r²SCAN gives dhcp gold a density of states within about 0.2 eV of the Fermi energy of 0.274 states/eV per atom.
DFT-LDA predicts that Ga2TeSe (R3m) (remark: doubtful: the gap is so narrow that the bands may be inverted) has a harmonic mean of the directional hole effective masses of 0.155 m0.
GGA-PBE predicts that ordered Hf0.25Ti0.75O2 (#8) (biaxial ε_∥ = -1.5%, (001) plane) has a harmonic mean of the directional hole effective masses of 1.498 m0, a total energy per atom referenced to zero strain of 4.670 meV atom⁻¹ and an average in-plane stress (tensile positive) of -3.884 GPa.
PET-OMAD-S (machine-learned potential) gives KNbSe2 (potassium niobium selenide) (#194) (biaxial ε_∥ = -3%, (0001) plane) an average volume per atom of 21.2 Å³ per atom. When unstrained KNbSe2 (P63/mmc) is measured, the volume is 22.34 Å³/atom (diffraction).
SevenNet-l3i5 (machine-learned potential) predicts that Co3PdSi4 (cobalt palladium silicide) (#146) (under uniaxial strain of +1% in the [0001] direction) has an average volume per atom of 11.8 Å³ per atom.
GGA-PBEsol gives HgGaTe2 (R-3m) (on the lattice of InGaTe2) a mean Fermi velocity ⟨v_F⟩ of 9.994 10⁵ m/s, a Drude plasma energy ħω_p averaged over directions of 5.309 eV, a Drude ħω_p (ab-plane component) of 5.354 eV, an unscreened plasma frequency along c of 5.219 eV, a direction-averaged resistivity scaling figure of merit (ρ_0λ) of 20.39 10⁻¹⁶ Ω m² and a ρλ figure of merit for basal-plane transport of 19.90 10⁻¹⁶ Ω m².
GGA-PBEsol predicts that ZrTiV2Si4 (Pmmm) has a density of states within about 0.2 eV of the Fermi energy of 0.572 states/eV per atom.
GGA-PBE predicts that Mn2P (P-62m) has a magnetic moment per atom of 1.15 μB per atom.
GGA-PBE predicts that ZnHfP2 (R3m) has a cell length a of 4.059 Å, a length of lattice vector c of 19.35 Å, a theoretical density of 5.519 g/cm^3, an average distance from each atom to its closest neighbor of 2.440 Å, a shortest Hf–neighbor distance in the first coordination shell of 2.435 Å and a longest Hf–neighbour distance in the first coordination sphere of 2.537 Å.
DFT-LDA gives ordered Si0.5Ge0.5 (#166) (biaxial ε_∥ = -1%, (11-20) plane) an average volume per atom of 20.3 Å³ per atom.
GGA-PBEsol predicts that MnFe3N (Pm-3m) (-1% uniaxial strain along [110]) has a theoretical density of 7.452 g/cm^3, an average distance from each atom to its closest neighbor of 2.025 Å, a shortest N–neighbor distance in the first coordination shell of 1.873 Å, a longest N–neighbour distance in the first coordination sphere of 1.877 Å and an avg. transverse strain ε_T of 0.417 %.
MACE-MPA-0 (machine-learned potential) gives gallium tantalate (#26) a softest optical mode frequency at q = 0 (negative if unstable) of 27.30 cm^-1.
optB88-vdW gives Pt1 Se2 Te2 W1 (#10) a bulk elastic modulus of 34 GPa.
GGA-PBE predicts that the Mo-Ru compound MoRu (#187) has a density of states within about 0.2 eV of the Fermi energy of 0.924 states/eV per atom and a mean Fermi velocity ⟨v_F⟩ of 4.933 10⁵ m/s.
PET-OMat-S (machine-learned potential) gives CrTiVN3 (chromium titanium vanadium nitride) (#156) an average volume per atom of 9.0 Å³ per atom.
PET-OMat-S (machine-learned potential) predicts that the W-Pt-Ni compound W2PtNi (#47) (remark: without LO-TO splitting) has a highest Γ-point phonon frequency of 211 cm^-1.